- TbMnIrAs2 in P4/nmm: PBE V/N 18.4 Å^3/atom
- AsGaInSb in Pmm2, under 6 GPa pressure: mBJ theoretical bandgap 0.50 eV
- Sb in P6_3/mmc: SevenNet-l3i5 (machine-learned potential) total-energy difference E − E_R-3m 283.5 meV/atom
- indium aluminum arsenide InAl2As3 in P3m1: PBE theoretical bandgap 0.64 eV
- intermetallic Mo2Ga5 in P4/mbm, applied [100]–[001] shear of +5.4%: WC electronic density of states near the Fermi level (within about 0.4 eV) 0.490 states/eV per atom
- tin titanium oxide SnTiO3 in Amm2: r2SCAN m_e* 1.11 m_0
- Al2As3N2P3 in R3m, under 2.5 GPa pressure: PBEsol ρ 3.736 g/cm^3, average nearest-neighbor distance 2.129 angstrom, mean bond length between the As site and its 4 nearest neighbours 2.487 angstrom
- CdZnGa4O8 in F-43m: LDA (remark: doubtful: it includes the strain energy of another functional's geometry) enthalpy of formation -2.02 eV atom⁻¹
- cesium lithium niobium oxide CsLiNb2O6 in R3m: MACE-MPA-0 (machine-learned potential) lowest q = 0 optical phonon frequency ν_opt (minus sign if imaginary) 101.5 cm-1
- tin lead germanide SnPbGe2 in P-4m2: MACE-MPA-0 (machine-learned potential) B_0 36 GPa
- intermetallic Fe2CoNi in P4/mmm, under uniaxial strain of -2.25% in the [100] direction, other dimensions fixed: rev-vdW-DF2 net magnetization 1.65 μB/atom
- Cd3SSeTe in P3m1, -2% biaxial strain in the (11-20) plane: PBEsol relative change in the (11-20) interplanar spacing 2.115 %
- potassium lithium tin nitride KLiSnN2 in P-4m2, under biaxial strain of -0.5% in the (100) plane: r2SCAN V/N 17.0 Å^3/atom
- indium gallium arsenide InGaAs2 in P3m1: PBEsol+SOC V/N 25.4 Å^3/atom
- Ta3NbC4 in C2/m, +1% uniaxial strain along [001]: PBEsol electronic density of states near the Fermi level (within about 0.2 eV) 0.332 states/eV per atom
- ZrPtS2Se2, sheet, +1.5% biaxial strain in its plane: GLLB-SC hole eff. mass (directional harmonic avg.) 0.648 m_0
- Sr2RuSnO6 in I4/m: HSE06 maximum local spin moment 1.566 μB
- intermetallic W6Mo in Fmmm, under biaxial strain of +1% in the (010) plane: GFN1-xTB (tight binding) V/N 17.5 Å^3/atom
- aluminum gallium phosphide AlGaP2 in P3m1: PBEsol V/N 20.3 Å^3/atom
- WRuO4 in P-421m: PBE ρ 8.722 g/cm^3, average nearest-neighbor distance 1.951 angstrom, unit cell dimension a 4.804 angstrom, cell parameter along the c axis 5.755 angstrom, mean bond length between the Ru site and its 6 nearest neighbours 2.030 angstrom
- Ni3O6S in R3, under biaxial strain of +0.75% in the (0001) plane: HSE06 (remark: not the ground state) theoretical bandgap 3.01 eV
- Li3Sb in Fm-3m, +1.2% biaxial strain in the (111) plane: GLLB-SC theoretical minimum vertical band gap 3.110 eV; vs experiment: Li3Sb (Fm-3m): smallest direct gap 3.1 eV (film, optical)
- CNa2O3 in C2/m, +3.6% (100) biaxial strain, out-of-plane dimension fixed: revPBE+D3(BJ) (remark: doubtful) hole eff. mass (directional harmonic avg.) 3.106 m_0
- lead hafnium zirconium oxide Pb2HfZrO6 in I4mm, under biaxial strain of +2% in the (110) plane: r2SCAN unit cell dimension a 5.856 angstrom, cell parameter along the c axis 8.621 angstrom, ρ 8.768 g/cm^3, average nearest-neighbor distance 2.132 angstrom, shortest center-to-vertex distance in the Hf coordination polyhedron 1.967 angstrom, longest Hf bond length in the first coordination shell 2.318 angstrom